Calculated properties

| Compound | Symmetry | System | measured | Functional | Remark | Highest optical phonon frequency at Γ [cm-1] |
|---|---|---|---|---|---|---|
| GeSb<sub>2</sub>S<sub>4</sub> | - | nanosheet | - | PET-OMat-S (machine-learned potential) | without LO-TO splitting | 283 |
| indium orthoarsenate | Cmmm | - | - | MACE-MPA-0 (machine-learned potential) | without LO-TO splitting | 731 |
| TaNbSb<sub>2</sub> | Imm2 | - | - | PET-MAD-S 1.6+D3(BJ) (machine-learned potential) | without LO-TO splitting | 247 |
| rock-salt MgSe | Fm-3m | - | - | r2SCAN+rVV10 | without LO-TO splitting | 190 |
| Ge5Si | P3m1 | - | - | DFT (PBEsol) | without LO-TO splitting | 381 |
| In<sub>6</sub>AlGaS<sub>8</sub> | Amm2 | - | - | MACE-MPA-0 (machine-learned potential) | without LO-TO splitting | 407 |
| BaAg<sub>2</sub>ZrTe<sub>4</sub> | Cmm2 | at p = 1 GPa | - | MACE-MPA-0 (machine-learned potential) | without LO-TO splitting | 226 |
| Sn3Si5 | P-43m | -2.4% uniaxial strain along [111] | - | GFN1-xTB (tight binding) | without LO-TO splitting | 454 |
| tungsten(IV) sulfide | - | nanosheet, +3% uniaxial strain along the shortest lattice vector | - | Stillinger-Weber (force field) | without LO-TO splitting | 486 |
| Al2AsSb | R3m | +0.75% biaxial strain in the (0001) plane | - | DFT (PBE) | without LO-TO splitting | 343 |
| rock salt titanium(III) nitride | Fm-3m | uniaxially strained by -2% along [001] | - | GFN1-xTB (tight binding) | without LO-TO splitting | 336 |
| Mg<sub>2</sub>ScNbO<sub>6</sub> | P4/mmm | - | - | MACE-MPA-0 (machine-learned potential) | without LO-TO splitting | 796 |
| MgMn<sub>4</sub>O<sub>8</sub> | F-43m | - | - | MACE-MPA-0 (machine-learned potential) | without LO-TO splitting | 564 |
| L12 AuAg<sub>3</sub> | - | - | - | EAM (force field) | without LO-TO splitting | 172 |
| wurtzite copper monochloride | - | +1% (0001) biaxial strain | unstrained CuCl (F-43m): highest zone-centre phonon = 166 cm⁻¹ (4.2 K, inelastic neutron scattering) | GFN1-xTB (tight binding) | without LO-TO splitting | 253 |
| Rb<sub>2</sub>PtC<sub>2</sub> | P-3m1 | constrained to the Cs<sub>2</sub>PtC<sub>2</sub> lattice | unstrained Rb2PtC2 (P-3m1): highest zone-centre phonon = 1833 cm⁻¹ (powder, Raman) | DFT (PBE) | without LO-TO splitting | 1746 |
| cubic gallium monoarsenide | - | +2% (001) biaxial strain | unstrained GaAs (F-43m): highest zone-centre phonon = 267.5 cm⁻¹ (zone-centre TO phonon) | GFN1-xTB (tight binding) | without LO-TO splitting | 207 |
| rutile GeO2 | P42/mnm | +1% biaxial strain in the (001) plane | unstrained GeO2 (rutile-type, P42/mnm): highest zone-centre phonon = 873 cm⁻¹ (300 K, micro-Raman spectroscopy) | DFT (PBEsol) | without LO-TO splitting | 799 |
| L12 Pd<sub>3</sub>Au | - | - | - | DFT (PBEsol) | without LO-TO splitting | 211 |
| KLaCr<sub>2</sub>O<sub>6</sub> | P4/mmm | at p = 8 GPa | - | PET-OMat-S (machine-learned potential) | without LO-TO splitting | 576 |
| cubic barium difluoride | - | uniaxially strained by -0.8% along [111] | unstrained BaF2 (fluorite, Fm-3m): highest zone-centre phonon = 240.9 cm⁻¹ (single crystal, 300 K, Raman spectroscopy) | DFT (PBE) | without LO-TO splitting | 233 |
| rutile-type vanadium difluoride | - | -1% (001) biaxial strain | - | MACE-MPA-0 (machine-learned potential) | without LO-TO splitting | 433 |
| Ru<sub>3</sub>Te<sub>5</sub>Se | Cm | - | - | PET-OMat-S (machine-learned potential) | without LO-TO splitting | 236 |
| alpha-zirconium | P6<sub>3</sub>/mmc | +3% biaxial (10-10) strain at constant perpendicular cell length | - | MACE-MPA-0 (machine-learned potential) | without LO-TO splitting | 85 |
| FePtNi<sub>2</sub> | R-3m | - | - | SevenNet-l3i5 (machine-learned potential) | without LO-TO splitting | 339 |
| SrBaHf2O6 | P4/mmm | +1.6% biaxial strain in the (110) plane | - | CHGNet 0.3.0 (machine-learned potential) | without LO-TO splitting | 667 |
| platinum disulphide | - | nanosheet, both in-plane lattice constants changed by +1.2% | - | DFT (PBE) | without LO-TO splitting | 319 |
| GeSn<sub>5</sub>N<sub>8</sub> | Pm | - | - | MACE-MPA-0 (machine-learned potential) | without LO-TO splitting | 736 |
| β-brass (CuZn) | Pm-3m | - | - | PET-OMat-S (machine-learned potential) | without LO-TO splitting | 195 |
| hcp elemental magnesium | P6<sub>3</sub>/mmc | +1.5% (10-10) biaxial strain | unstrained Mg (hcp, P63/mmc): highest zone-centre phonon = 7.23 THz (290 K, Γ3+ mode, from force-constant fit to measured phonon data) | PBE+D3(BJ) | without LO-TO splitting | 267 |
| ScInO<sub>3</sub> | R3c | +0.5% (10-10) biaxial strain | - | DFT (PBEsol) | without LO-TO splitting | 620 |
| SiGe | P3m1 | - | Si0.5Ge0.5 (diamond-type random alloy, Fd-3m): highest zone-centre phonon = 490 cm⁻¹ (film, 300 K, Raman scattering) | DFT (PBE) | without LO-TO splitting | 458 |